Computed values

When trigonal ordered Cd0.25Zn0.75S0.75Se0.25 (P3m1, trigonal) is calculated with PET-OMat-S (machine-learned potential), the lowest optical-branch frequency at the BZ center (negative for an imaginary mode) is 41.65 1/cm.
When monoclinic Cu3InO2 (P2, monoclinic) (-1.2% uniaxial strain along [100]) is calculated with PBE, the computed band gap is 0.00 eV.
In the lab, FK (Fm-3m) shows a band gap of 11.0 eV (rock-salt, approximate). We ran HSE06@PBE on cubic FK (Fm-3m, cubic) and found that its computed minimum direct band gap is 8.424 eV.
We ran MACE-MPA-0 (machine-learned potential) on orthorhombic ordered NbAs0.5P0.5 (Imm2, orthorhombic) (-0.5% uniaxial strain along [100]) and found that its lowest optical-branch frequency at the BZ center (negative for an imaginary mode) is 127.0 1/cm.
We ran PET-MAD-S 1.6 (machine-learned potential) on monoclinic ordered Zr0.5Ti0.5PtSi2 (Pm, monoclinic) (-0.75% biaxial strain in the (010) plane) and found that its elastic strain energy is 0.911 meV/atom and its average in-plane stress (tensile positive) is -1.240 GPa.
When trigonal LuO3Y (P3m1, trigonal) (-3% biaxial strain in the (0001) plane, other dimensions held) is calculated with SCAN, the computed band gap is 4.91 eV.
We ran PBEsol on tetragonal FeMnNi3Pd3 (P-4m2, tetragonal) (+1% biaxial strain in the (001) plane) and found that its lattice strain Δd/d_0 of the (001) planes is -1.156 %.
When rhombohedral C2ScTi (R-3m, rhombohedral) (+2% uniaxial strain along [0001]) is calculated with PBEsol, the DOS within ~0.2 eV of E_F is 0.425 states/eV per atom, the average v_F is 5.588 10⁵ m/s, the elastic strain energy is 3.377 meV/atom and the uniaxial normal stress (compression negative) is 5.475 GPa.
When trigonal Hf2Se6Sn (P-3m1, trigonal) is calculated with PBE, the computed band gap is 0.31 eV.
We ran r2SCAN on MgZnTe2 (Cm) and found that its computed band gap is 1.78 eV.
When ZrPtS4 (P2/m) (+1.5% biaxial strain in the (100) plane, other dimensions held) is calculated with rev-vdW-DF2, the conduction-band effective mass is 0.44 m₀.
We ran PET-OMat-S (machine-learned potential) on monoclinic ordered Mg0.5Cd0.5CoO2 (Pm, monoclinic) (remark: not the ground state; without LO-TO splitting) and found that its ω_max(Γ) is 517 1/cm.
Experimentally, unstrained ScAlO3 (Pnma) has a volume of 9.30 Å³/atom (diffraction). When ScAlO3 (R3) (-0.5% biaxial strain in the (0001) plane) is calculated with rigid-ion Morse (force field), the volume is 10.0 Å³/atom.
We ran PBEsol on tetragonal Al2Au2Pr (P4/nmm, tetragonal) (+1.5% biaxial strain in the (110) plane) and found that its lattice strain Δd/d_0 of the (110) planes is -1.833 %.
When monoclinic ordered Mg0.25Cd0.25Zn0.5Se (Cm, monoclinic) is calculated with SevenNet-0 (machine-learned potential), the G_H is 18.02 GPa, the VRH-averaged elastic modulus E is 48.28 GPa, the Poisson's ratio (Voigt–Reuss–Hill average) is 0.339, the aggregate compressional wave velocity V_P is 3.987 km s⁻¹, the transverse acoustic velocity v_T in polycrystalline form is 1.967 km s⁻¹ and the elastic-constant Debye temperature T_D is 222.0 K.
When monoclinic Al6AsSb5 (Pm, monoclinic) (-1.5% uniaxial strain along [100]) is calculated with PET-MAD-S 1.6 (machine-learned potential), the volume is 28.2 Å³/atom.
We ran r²SCAN+D3(BJ) on tetragonal AlN4Sc2Y (I4/mmm, tetragonal) and found that its elastic stiffness coefficient c13 is 128.0 GPa, its elastic stiffness coefficient c33 is 457.2 GPa, its elastic stiffness coefficient c44 is 157.2 GPa, its Poisson's ratio (Voigt–Reuss–Hill average) is 0.212, its aggregate compressional wave velocity V_P is 9.251 km s⁻¹ and its transverse acoustic velocity v_T in polycrystalline form is 5.595 km s⁻¹.
We ran LDA on tetragonal AlCMn2Sc (P4/mmm, tetragonal) (spins alternating (001) planes) (remark: doubtful: it includes the strain energy of another functional's geometry) and found that its energy relative to the FM-initialized state is -15.66 meV per Mn atom.
When rhombohedral Ni4Pd3 (R3m, rhombohedral) (spins ferromagnetic) is calculated with revPBE, the DOS within ~0.4 eV of E_F is 1.452 states/eV per atom, the spin polarization around the Fermi energy is -58.46 % and the maximum spin magnetic moment on a single atom is 0.841 μB.
We ran PBE on hexagonal CFe6PbSn3 (P63/mmc, hexagonal) and found that its formation enthalpy is 0.09 eV per atom.
When tetragonal FeMn2Ni (P4/mmm, tetragonal) is calculated with r2SCAN, the volume is 10.2 Å³/atom.
When orthorhombic ordered Hf0.25Zr0.25Ti0.5Se2 (Pmm2, orthorhombic) is calculated with PBE (remark: doubtful: the average over energy may be far from the value at the Fermi level itself, and can even change the other way), the DOS within ~0.4 eV of E_F is 0.337 states/eV per atom.
When KLaTe2 (R-3m) (-3% uniaxial strain along [1-100]) is calculated with PBEsol, the computed minimum direct band gap is 1.827 eV.
When tetragonal O6PbSr2Ti (P4mm, tetragonal) is calculated with PBEsol, the computed band gap is 0.76 eV.